DFT results

With DFT (LDA), we obtain for the iron aluminum germanide FeAlGe in #129 a formation energy from the elements of -0.28 eV atom⁻¹.

With DFT (r2SCAN), we obtain for the lanthanum scandium indium oxide La2ScInO6 in #12 a formation energy from the elements of -3.30 eV atom⁻¹.

Calculations on CaMnAsH in #129 (under an applied pressure of 10 GPa) with DFT (r2SCAN) yield a theoretical band gap Eg of 0.00 eV.

Calculations on delafossite CuGaO2 in #166 (under +1.12% shear between [1-100] and [0001]) with GW (G0W0 from HSE06) yield a theoretical band gap Eg of 2.86 eV. Experiment gives unstrained CuGaO2 (R-3m) a band gap of 2.55 eV (powder, optical absorption).

With DFT-PBEsol, we obtain for intermetallic Ir3RuCu2 in #99 (lattice fixed to that of Ir3NiCu2) a DOS within ~0.2 eV of EF of 0.762 states/eV per atom.

Calculations on CuAu-ordered Ga2PAs in P-4m2 with PBEsol+D3(BJ) (remark: without LO-TO splitting) yield a highest Γ-point phonon frequency of 366 cm^-1.

Calculations on Ga2AlN3 in P3m1 (+2% biaxial strain in the (0001) plane, other dimensions held) with PBE0 yield a theoretical band gap Eg of 4.26 eV. In experiments on Ga2AlN3 (alloy, P63mc), the band gap is 4.09 eV (film, photoluminescence peak).

Calculations on Ti2CSb in #194 with DFT (r2SCAN) yield a formation energy from the elements of -0.81 eV atom⁻¹.